At the r2SCAN level, TbGa3 (P6_3/mmc) shows a shear modulus of 48 GPa and an E of 120 GPa.

According to Boltzmann equation in r2SCAN, with Ta's mass set to 92.9, double perovskite Sr2ScTaO6 (P2_1/c) (temperature: 300, mass of: Ta, mass: 92.9) has an average lattice thermal conductivity at 300 K (BTE, r2SCAN) with the atomic mass of one element changed of 3.33 W m⁻¹ K⁻¹, a largest principal value of the r2SCAN BTE lattice thermal conductivity tensor at 300 K with the mass of one element artificially altered of 3.50 W m⁻¹ K⁻¹, a r2SCAN BTE phonon thermal conductivity κph in the direction of poorest heat conduction at 300 K, with one element assigned a different mass of 3.16 W m⁻¹ K⁻¹, a κL,max/κL,min at 300 K (r²SCAN, BTE, mass of one element modified) of 1.11, a mean phonon thermal conductivity of the isotopically pure crystal at 300 K from the Boltzmann transport equation in r2SCAN, with the mass of one element altered of 3.33 W m⁻¹ K⁻¹ and a mean relative phonon linewidth at 300 K (BTE, r2SCAN, one element's mass changed) of 3.00 %.

At the r2SCAN level, Ba4O3 (R-3m) shows a degree of current spin polarization (negative when minority-spin dominated) of 0.00 %, a smallest unscreened plasma frequency for any polarisation direction of 1.66 eV, an intraband plasma frequency maximised over crystal directions of 2.66 eV, a ρ0λ of 33.8 10⁻¹⁶ Ω m², a ρλ figure of merit along the optimum axis of 27.8 10⁻¹⁶ Ω m² and a ρ × λ (worst-case axis) of 59.4 10⁻¹⁶ Ω m².

According to HSE06, Ta2O5 (Pmmn) has a calculated lowest direct bandgap of 4.58 eV, a ρ of 7.61 g/cm³ and an energy relative to the most stable decomposition products of -114 meV per atom. Measurements on Ta2O5 (Amm2) find a band gap of 4.0 eV (powder, diffuse reflectance). Measurements on Ta2O5 (phase not stated) find a density of 8.2 g/cm³ (given as specific gravity).

At the r2SCAN level, SrCaTi2Ge2O10 (P2_1) shows a shear modulus of 49 GPa and an E of 130 GPa.

At the r2SCAN+rVV10, averaged at 300 K level, lithium zirconium chloride (P-31m) shows an average effective mass of holes of 1.70 m_0.

According to r2SCAN, CuZn2GaTe4 (I-42m) has an electronic part of the relative permittivity (εel) of 9.37.

At the r2SCAN level, Y2HfO5 (Pnma) shows a V/N of 13.7 Å3/atom.

According to r2SCAN, YInO3 (Ibca) has a bulk modulus B of 155 GPa.

According to r2SCAN, the (211) surface of Nd2Pt2O7 (Fd-3m) has a surface energy σ of 1.89 J m-2.

According to r2SCANh, LiSr2InB4O10 (P2_1/c) has a total magnetic moment per atom of 0.00 μB/atom.

According to r2SCAN+rVV10 with the gap of HSE06, with independent particles, AgIn5Te8 (P-42m) has a largest principal refractive index in the long-wavelength limit of 3.05 and a single-oscillator energy E0 of 3.5 eV.

At the r2SCAN level, CuMg2GaSe4 (I-42m) shows a V/N of 24.0 Å3/atom.

At the r2SCAN+U level, Y2V2O7 (P-1) shows a ρ of 4.07 g/cm³ and an energy relative to the most stable decomposition products of 79 meV per atom.

At the r2SCAN, from the optical spectrum level, CoPt2Al4 (R-3m) shows a conduction-electron plasma energy of 4.06 eV.

At the r2SCAN level, CaCd2BeO4 (I-42m) shows a calculated energy gap of 1.74 eV.

At the r2SCAN level, HfIrCu (Cmcm) shows a shear modulus of 68 GPa and an E of 183 GPa.

According to r2SCAN, Hf2CoAs (P21/m) has a bulk modulus B of 148 GPa.

According to r2SCAN+rVV10, TlSr4O5 (I4/m) has a calculated energy gap of 0.00 eV.

According to Boltzmann equation in r2SCAN, SrSc2O4 (Cmcm) has a Wigner coherence term as a fraction of the total lattice thermal conductivity at 300 K (r2SCAN, Boltzmann transport) of 4.93 %, a ratio of the largest to the smallest principal lattice thermal conductivity at 300 K calculated with r2SCAN of 1.63, a r2SCAN phonon thermal conductivity κph in the direction of poorest heat conduction at 300 K of 6.90 W m⁻¹ K⁻¹, a mean phonon Γ/ω (r2SCAN, 300 K) of 1.9 % and an orientation-averaged phonon thermal conductivity at 300 K from r²SCAN Boltzmann transport calculations of 8.69 W m⁻¹ K⁻¹.

At the r2SCANh level, Bi2TeO6 (Cmce) shows a ΔEf of -1.23 eV per atom.

At the an index that was given by hand level, Mn12Ge5 (R32) (gap: HSE06, wavelength: 248, period: 100, width: 30, height: 150) (remark: with an index that was given by hand) shows a WGP extinction ratio at 248 nm of 21.9 dB, a wire-grid transmittance T at λ = 248 nm of 46 %, a film n at 248 nm of 1.41 and an extinction coefficient κ of the film at a wavelength of 248 nm of 2.30.

According to a learned potential, harmonic, on a structure that the potential relaxed and DFT didn't, ScTi2N3 (P-3m1) has a lowest zone-center optical phonon frequency (MLIP, imaginary shown as negative) of 210 cm⁻¹, a highest Γ-point phonon frequency without LO-TO splitting (machine-learning potential) of 621 cm⁻¹, a phonon ω_min over cell-doubling q (ML potential, < 0 if imaginary) of 131 cm⁻¹, an imaginary soft-mode frequency from an ML potential (most negative value, 0 if none) of 0 cm⁻¹, a maximum phonon frequency (machine-learning potential) of 656 cm⁻¹ and a mean phonon frequency ⟨ω⟩ (MLIP) of 414 cm⁻¹.

According to r2SCAN, Zr8N5 (R-3m) has a shear modulus of 85 GPa and an E of 221 GPa.